First-principles data

tetragonal Al<sub>3</sub>B<sub>2</sub>Fe<sub>5</sub> in P4/mbm by r2SCAN meta-GGA (remark: doubtful) → energy of formation -0.14 eV per atom
TlInF3 in I4/mmm by GGA-PBEsol → energy of formation -2.05 eV per atom
monoclinic CuNbTe<sub>2</sub> in P2<sub>1</sub>/m by MACE-MPA-0 (machine-learned potential) → energy of formation -0.34 eV per atom
monoclinic Bi<sub>4</sub>SbScTe<sub>9</sub> in Cm, 2D sheet, 1 layer by r²SCAN+rVV10 (remark: doubtful: it includes the strain energy of another functional's geometry) → energy of formation -0.37 eV per atom
tetragonal ordered Zr<sub>0.5</sub>Ti<sub>0.5</sub>O<sub>2</sub> in I4<sub>1</sub>md by r2SCAN meta-GGA → energy of formation -3.48 eV per atom [measured: ZrTiO4 (alloy, Pbcn): formation enthalpy = -2024 kJ/mol (298.15 K, oxide-melt solution calorimetry)]
monoclinic Fe<sub>4</sub>Pd<sub>2</sub>Pt<sub>3</sub> in C2/m by r2SCAN meta-GGA → energy of formation -0.25 eV per atom
cubic Cu<sub>3</sub>O<sub>12</sub>Ru<sub>4</sub> in Im-3 by GGA-PBEsol → energy of formation -0.92 eV per atom
Ti2Pt3Zn2 in R-3m by SevenNet-0 (machine-learned potential) → energy of formation -0.78 eV per atom